Compound; Space group; System; Theory; Remark; Calculated lowest direct bandgap [eV]; experiment
GaAlAs2; P3m1; (11-20) surface, 16.0 Å film; HSE06@PBE; -; 1.908; -
Pb3SSe2; Immm; (100) surface, slab thickness = 8.5 Å; DFT (PBEsol); -; 1.163; -
Ga2NP; P3m1; (11-20) surface, slab thickness = 7.1 Å; DFT-LDA; -; 0.992; -
CdCl2; R-3m; freestanding sheet, 5L; PBEsol+D3(BJ); -; 3.442; bulk CdCl2 (R-3m): band gap 6.4 eV (single crystal, near-normal-incidence reflectance)
TiSnS4; Imma; -; r2SCAN meta-GGA; -; 0.165; -
Al2NP; P3m1; -; LAK; -; 0.289; -
BiAs; R3m; (11-20) surface, slab thickness = 12.6 Å; DFT (PBEsol); doubtful: the gap is so narrow that the bands may be crossed or inverted; 0.438; -
HfS3; P21/m; freestanding sheet, 1 layer thick; HSE06@PBE; -; 2.081; HfS3 (monoclinic ZrSe3-type, P21/m): smallest direct gap 2.3 eV (nanostructure, UV-vis-NIR absorption)
NbP; I41md; (110) surface, slab thickness = 8.2 Å; DFT (PBE); doubtful: the gap is so narrow that the bands may be crossed or inverted; 0.222; -
Ga2TeSe; P-3m1; -; HSE06@PBE; -; 1.020; GaTe0.5Se0.5 (alloy, monoclinic, C2/m): band gap 1.8 eV (nanostructure, photoluminescence)
Ge2SiC3; Cm; -; HSE06 hybrid DFT; -; 2.248; -
Sc2AlN3; I4/mmm; (110) surface, slab thickness = 11.0 Å; rev-vdW-DF2; -; 0.701; -
monoclinic ZrO2; -; (010) surface, slab thickness = 7.9 Å; DFT (PBE); -; 2.038; bulk ZrO2 (monoclinic, P21/c): smallest direct gap 5.3 eV (electron energy loss spectroscopy)
Sn3S4Se2; C2/m; freestanding sheet, 1 layer thick; DFT (PBE); -; 0.969; -
thenardite (Na2SO4); Fddd; -; HSE06@PBE; -; 7.422; -
SiGe; P3m1; -; DFT-LDA; -; 0.794; -